* Ba2Pd6CuSb (C2/m): DFT (r2SCAN) formation energy -0.51 eV per atom
* K2NaPmBr6 (P21/c): r2SCAN+rVV10 formation energy -2.03 eV per atom
* Pd2HfGa (Fm-3m): DFT (r2SCAN) formation energy -0.74 eV per atom
* Hf3TiN (C2/m): DFT (r2SCAN) formation energy -0.78 eV per atom
* C18H20 (P-1): r2SCAN+rVV10 formation energy -0.06 eV per atom
* BaSrCu2Ge2 (P-3m1): DFT (r2SCAN) formation energy -0.43 eV per atom
* BiZnCoO5 (P21/c): r2SCAN+U formation energy -1.14 eV per atom
* Ni2Pt2Cu (Immm): DFT (r2SCAN) formation energy -0.11 eV per atom
* Ba2SrPd9 (R-3m): DFT (r2SCAN) formation energy -0.51 eV per atom
* CsLiAc2S4 (Cmcm): r2SCAN+rVV10 formation energy -2.17 eV per atom
* TaVCr4 (F-43m): DFT (r2SCAN) formation energy 0.15 eV per atom
* MgIn12Sn3 (P4/mmm): DFT (r2SCAN) formation energy 0.03 eV per atom
* LaAuSi3 (P2/m): DFT (r2SCAN) formation energy -0.50 eV per atom
* Ag2ZnGa3 (C2/m): DFT (r2SCAN) formation energy 0.06 eV per atom
* Sr2Zn5In (Cmcm): DFT (r2SCAN) formation energy -0.28 eV per atom
* TlMnVBr6 (C2): r2SCAN+U+rVV10 formation energy -1.07 eV per atom
* K3Pu3SnS8 (R-3m): r2SCAN+rVV10 formation energy -1.66 eV per atom
* YCuS2 (R-3m): r2SCAN+rVV10 formation energy -1.49 eV per atom
* Ba4Zn4Al (P42/n): DFT (r2SCAN) formation energy -0.12 eV per atom
* Y2MgRh5B2 (P4/mbm): DFT (r2SCAN) formation energy -0.80 eV per atom
* GaTeSe2 (P1): r2SCAN+rVV10 formation energy -0.35 eV per atom
* Rb2PdTe3O12 (R-3m): DFT (r2SCAN) formation energy -1.20 eV per atom
* Ca2CuGa3Al4 (P-4m2): DFT (r2SCAN) formation energy -0.37 eV per atom
* Ti4NbTe8 (C2/m): r2SCAN+rVV10 formation energy -0.78 eV per atom
* NiPt (Pm): DFT (r2SCAN) formation energy -0.10 eV per atom [measured: NiPt (P4/mmm): formation enthalpy = -19 kJ/mol, or -0.096 eV/atom (298 K, calorimetry)]
* Sc2Ru3Cu (R-3m): DFT (r2SCAN) formation energy -0.34 eV per atom
* MgZnGe2O6 (C2/c): DFT (r2SCAN) formation energy -2.05 eV per atom
* Cm3Si2S8I (C2/c): DFT (r2SCAN) formation energy -1.59 eV per atom
* Cu3Ni2RhO6 (C2/m): r2SCAN+U formation energy -0.94 eV per atom
* Ni2SnTe (P-6m2): DFT (r2SCAN) formation energy -0.22 eV per atom
* Mn6Co5Ge (Cmmm): DFT (r2SCAN) formation energy -0.19 eV per atom
* Sc4Pd2AgIn (R-3m): DFT (r2SCAN) formation energy -0.63 eV per atom